DFT results

We ran DFT-PBEsol on a neutral Pd vacancy (VPd) (site 3 of 3) in ordered LaPd2Ga1.5Al0.5 in P-4m2 (30-atom cell, from the pure elements) and found that its formation energy is 2.13 eV. When a sheet of NbSn2S6 is calculated with DFT-HSE06, the density of states within about 0.4 eV of the Fermi energy is 0.198 states/eV per atom. When Au4GeSb3 in Pm-3m is calculated with rMS-RPBEl, the theoretical band gap is 0.00 eV. We ran DFT-r2SCAN on LaRhSi in P2_13 and found that its ΔH_f is -1.06 eV per atom. When Te on the As site (TeAs) in NiAs-type aluminum arsenide in P6_3/mmc (1 in 18) is calculated with LAK (remark: doubtful), the density of states within about 0.4 eV of the Fermi energy is 0.106 states/eV per atom. We ran DFT-PBEsol on Mo substituting for Al (site 2 of 2) in D022 TiAl3 in I4/mmm (1 in 27) and found that its density of states within about 0.4 eV of the Fermi energy is 0.502 states/eV per atom. We ran r2SCAN+SOC on Pd on the Cu site (PdCu) in Au2CuIn2Sn in P-4m2 (1 in 4) (remark: doubtful: it includes the strain energy of another functional's geometry) and found that its substitution energy E_sub is -0.58 eV. When a neutral Ag vacancy (VAg) (site 2 of 3) in Ba2Ag4InSn3 in P-4m2 (30-atom cell) is calculated with HSEsol, the density of states within about 0.4 eV of the Fermi energy is 0.466 states/eV per atom. When a (100) film of Pd4Au5 (about 8 Å thick ({110} on the underlying cubic axes), with Zn for the outermost Au) is calculated with HSE12s+SOC, the WF is 4.65 eV. When a (001)-oriented surface of Cu4MnTe4 in I-42m (5.9 Å film) is calculated with PBEsol+SOC, the density of states within about 0.2 eV of the Fermi energy is 0.538 states/eV per atom, the max. atomic spin moment m_s is 3.534 μB and the largest orbital moment magnitude on any atom is 0.105 μB. When P on the Se site (PSe) (site 1 of 2) in Y4AsSe3 in I4/mmm (1 in 12) is calculated with DFT-PBEsol, the substitution energy E_sub is 0.09 eV. We ran DFT-PBEsol on a neutral Pt vacancy (VPt) (site 4 of 4) in Sc2Pt9Zn in P4/mmm (24-atom cell, from the pure elements) and found that its formation energy is 1.70 eV. In the lab, LiLa2RuO6 (P21/c) shows a = 5.556, b = 5.598 Å (powder, 300 K, neutron diffraction, on the paper's own axes). When LiLa2RuO6 in P2_1/c is calculated with DFT-r2SCAN (remark: not the ground state), the lattice constant a is 5.542 Å, the length of lattice vector b is 5.669 Å and the cell parameter along the c axis is 9.587 Å. We ran DFT-HSE06 on Sr18Al17SnSi36 in R3m and found that its density of states within about 0.4 eV of the Fermi energy is 0.136 states/eV per atom. We ran DFT-PBEsol on a neutral Ta-on-Mo antisite (next to 8 Mo) in TaMo3 in P4/mmm (32-atom cell) and found that its density of states within about 0.4 eV of the Fermi energy is 0.529 states/eV per atom. We ran DFT-PBEsol on Sn on the Ga site (SnGa) in ordered In0.5Ga0.25Al0.25N in P-42m (1 in 4) and found that its theoretical maximum gap around the Fermi energy is 0.576 eV and its theoretical occupied-unoccupied gap is 0.000 eV.